Simulation summary

Si₂CGe (#122), under biaxial strain of -1.5% in the (100) plane | PBEsol | ΔE vs. the undeformed cell 5.654 meV atom⁻¹ | mean in-plane normal stress in the tension-positive convention -3.915 GPa
ZrTaNbVC₄ (#160), under biaxial strain of +3% in the (0001) plane | PBEsol | N(E_F) 0.461 states/eV per atom | ΔE vs. the undeformed cell 33.42 meV atom⁻¹ | mean in-plane normal stress in the tension-positive convention 15.67 GPa
FeCoMn₂ (#216), under biaxial strain of +1% in the (111) plane | PBE | length of lattice vector a 5.701 angstrom | density ρ 8.054 g/cc | mean NN distance 2.440 angstrom | shortest center-to-vertex distance in the Mn coordination polyhedron 2.438 angstrom | longest Mn bond length in the first coordination shell 2.479 angstrom | lattice strain Δd/d_0 of the (111) planes -0.530 %
Ni₂BiSb (#187) | PBE | calculated band-gap energy 0.00 eV
Ca₂FeTl₂O₆ (#64) | PBE+U | maximum spin magnetic moment on a single atom 4.170 μB
6R-TaS₂, initially R3m, polymorph 2 | PBE+D3(BJ) | density of states N(E) averaged over approximately E_F ± 0.2 eV 0.536 states/eV per atom | unscreened plasma energy averaged over polarisation directions 3.495 eV | bare in-plane plasma frequency ω_p,ab 4.250 eV | Drude plasma frequency for light polarized along c 0.721 eV | ρ_0λ averaged over transport directions 17.20 10⁻¹⁶ Ω m² | in-plane ρ_0 × λ (⊥ c) 11.63 10⁻¹⁶ Ω m²; vs expt.: TaS2 (P63/mmc): plasma energy = 2.98 eV (roughly, in the basal plane, from the integrated optical conductivity, on a single crystal), plasma energy = 2.98 eV (single crystal, in the basal plane, in-plane reflectivity)
WMoO₆ (#38), under biaxial strain of +1% in the (001) plane | PBE | volume per atom 14.6 Å3/atom
BiInSe₂Te (#160) | PBE+D3(BJ) | calculated smallest direct gap 0.474 eV
FePd (#221) | PBEsol (remark: not the ground state) | density ρ 9.971 g/cc | mean NN distance 2.599 angstrom | length of lattice vector a 3.001 angstrom | shortest Pd nearest-neighbor distance 2.599 angstrom
hcp Rh, 3 GPa | MEAM (force field) | lowest Γ-point phonon frequency excluding acoustic modes (imaginary reported as negative) 173.4 cm-1
WSeTe, two-dimensional structure, at the lattice parameters of TiSeTe | LDA | ionization potential 5.25 eV
ScInN₂ (#156) | LDA (remark: without LO-TO splitting) | highest Γ-point phonon frequency 573 cm-1